How well do first-principles methods describe RbGeBr3 (Pna21)?

Volume
- measured: 34.80 Å³/atom (diffraction)
- calculated, r2SCAN+rVV10: 33.87 Å³/atom
- calculated, r²SCAN: 35.77 Å³/atom